[HSE06 hybrid DFT] KTaO3 (KTO) (Amm2): calculated smallest direct gap = 4.240 eV [experiment: KTaO3 (Pm-3m): smallest direct gap = 4.15 eV (295 K, spectroscopic ellipsometry)]
[MACE-MPA-0 (machine-learned potential)] NaCl-type cesium iodide, -3% biaxial strain in the (001) plane: volume = 55.5 Å³ per atom [experiment: unstrained CsI (Pm-3m): volume = 47.62 Å³/atom (diffraction)]
[SevenNet-l3i5 (machine-learned potential)] Ti4Cr3N7 (C2/m) (remark: without LO-TO splitting): highest zone-center phonon frequency = 521 cm⁻¹
[GGA-PBEsol] SrPbHf2O6 (Amm2): hole mass (harmonic mean over directions) = 0.660 m_e
[LAK] Cu3SbS4 (I-43m), on the lattice of Na3SbS4: calculated band gap = 0.42 eV [experiment: unstrained Cu3SbS4 (famatinite, I-42m): band gap = 0.74 eV (298 K)]
[GGA-PBE] BaCo2AsPO8 (R3), -3% biaxial strain in the (0001) plane: strain normal to the (0001) plane = 4.031 %
[HSE06 hybrid DFT] Cd2SeTe (P3m1), +1.6% biaxial strain in the (0001) plane: calculated smallest direct gap = 1.171 eV
[GGA-PBEsol] SnSi3O8 (Pmmm), -2% biaxial strain in the (001) plane: longest distance from Si to its first shell of neighbours = 1.910 Å, strain normal to the (001) plane = 0.535 %
[PBE+D3(BJ)] Mo4S3Se4Te (Pm), +0.5% uniaxial strain along [010]: calculated smallest direct gap = 1.113 eV
[GGA-PBE] BiSb5Te9, nanosheet, +1% uniaxial strain along a shortest lattice vector: ionization potential = 5.09 eV
[GGA-PBE] tetragonal Ru2Si3 (P-4c2): volume = 14.1 Å³ per atom [experiment: volume = 13.47 Å³/atom (diffraction)]
[GGA-PBEsol] Pb2ZrTiO6 (PZT 50/50) (P4/mmm), at 2.5 GPa: hole mass (harmonic mean over directions) = 0.416 m_e
[GFN1-xTB (tight binding)] MoSe2 (molybdenum diselenide), nanosheet, -0.5% biaxial strain in its plane: energy relative to the unstrained cell = 0.480 meV/atom, mean in-plane stress, positive in tension = -0.478 N/m
[GGA-PBEsol] Sc2InGaO6 (R3): hole mass (harmonic mean over directions) = 1.965 m_e
[GGA-PBE] GeSiO4 (C2), -1.2% uniaxial strain along [100]: volume = 16.2 Å³ per atom
[GGA-PBE] rock salt aluminum nitride, +2% biaxial strain in the (111) plane: volume = 8.7 Å³ per atom [experiment: unstrained AlN (P63mc): volume = 10.43 Å³/atom (diffraction)]
[PET-OMat-S (machine-learned potential)] BaNiHfO4 (I4mm): volume = 13.6 Å³ per atom
[PBE+D3(BJ)] InGa2AlO6 (R3), -0.75% uniaxial strain along [1-100]: mean electron effective mass = 0.26 electron masses
[DFT-LDA] ReO3-type tungsten(VI) oxide, +0.8% biaxial strain in the (110) plane (remark: doubtful): volume = 13.5 Å³ per atom [experiment: unstrained WO3 (P21/c): volume = 13.22 Å³/atom (diffraction)]
[r²SCAN+rVV10] Pb2SSe (Amm2): hole mass (harmonic mean over directions) = 0.220 m_e
[GGA-PBEsol] In2GaAlO6 (P-6m2), +2.4% uniaxial strain along [0001]: mean electron effective mass = 0.23 electron masses
[GGA-PBEsol] TiN (titanium mononitride): density of states within about 0.2 eV of the Fermi level = 0.404 states/eV per atom, mean Fermi velocity = 7.307 10⁵ m/s
[HSE06@PBE] Mg2AsBr (R-3m), +1% biaxial strain in the (10-10) plane: calculated band gap = 1.29 eV
[mBJ] Zn2GaIn3O8 (Cm): mean electron effective mass = 0.31 electron masses
[r2SCAN meta-GGA] Rb2Mn8O17 (C2/m): net magnetic moment = 0.89 μB per atom
[PBE+D3(BJ)] trigonal selenium (P3221), -1% biaxial strain in the (11-20) plane: strain normal to the (11-20) plane = 1.073 %
[GGA-PBEsol] Y2InGaO6 (R3), at 4 GPa (remark: doubtful): hole mass (harmonic mean over directions) = 2.770 m_e
[HSE06@PBE] orthorhombic-I HfO2 (Pbca), +1.6% biaxial strain in the (100) plane, other dimensions held: calculated smallest direct gap = 5.830 eV [experiment: unstrained HfO2 (monoclinic, P21/c): smallest direct gap = 5.61 eV (powder, 300 K, diffuse reflectance)]
[EAM (force field)] Fe3CoPt4 (C2/m), +0.5% uniaxial strain along [001]: energy relative to the unstrained cell = 0.164 meV/atom, uniaxial stress, positive in tension = 0.807 GPa
[PET-OMAD-S (machine-learned potential)] Ag6ZnAl (P4/mmm): volume = 16.0 Å³ per atom
[GGA-PBE] FePd3Cu3Al (P-4m2): density of states within about 0.2 eV of the Fermi level = 0.585 states/eV per atom, spin polarisation near the Fermi level = -59.93 %, largest spin moment on one atom = 3.020 μB
[r²SCAN+D3(BJ)] MgTe (magnesium telluride) (P63mc), +2% uniaxial strain along [11-20]: calculated band gap = 3.12 eV [experiment: unstrained MgTe (phase not stated): band gap = 3.5 eV (approximate)]